Task: estimate the LDA result for orthorhombic Mo3 Nb1 (space group Immm, #71).
Answer: electronic density of states near the Fermi level (within about 0.2 eV) 0.519 states/eV per atom and mean Fermi speed 7.490 10⁵ m/s

Q: What does HSE06 give for monoclinic Mg1 Se3 Sn2 (space group C2/m, #12) (C2/m order)?
A: The calculated energy band gap is 0.78 eV.

Q: What does r2SCAN give for monoclinic Ag1 Au2 Pd7 Sn2 (space group Cm, #8)?
A: The cell volume per atom is 16.4 Å3/atom.

Q: What does r2SCAN give for CuSnCl3 (space group Pm)?
A: The cell volume per atom is 27.5 Å3/atom.

Task: estimate the mTASK result for β-MoSi2 (space group P6222, #180) (-0.5% uniaxial strain along [11-20]).
Answer: calculated energy band gap 0.23 eV

In the lab, C5H6IN3O2 (P212121) at ambient pressure shows a volume of 12.28 Å³/atom (173 K, diffraction).
Q: What does HSE06+D3(BJ) give for C5H6IN3O2 (space group P212121) (at 0.5 GPa)?
A: The cell volume per atom is 11.7 Å3/atom.

Q: What does r2SCAN give for Be2Hg6S5Se3 (space group P3m1)?
A: The formation energy from the elements is -0.33 eV/atom.

Q: What does AM05 give for D0a NbNi3?
A: The calculated energy band gap is 0.00 eV.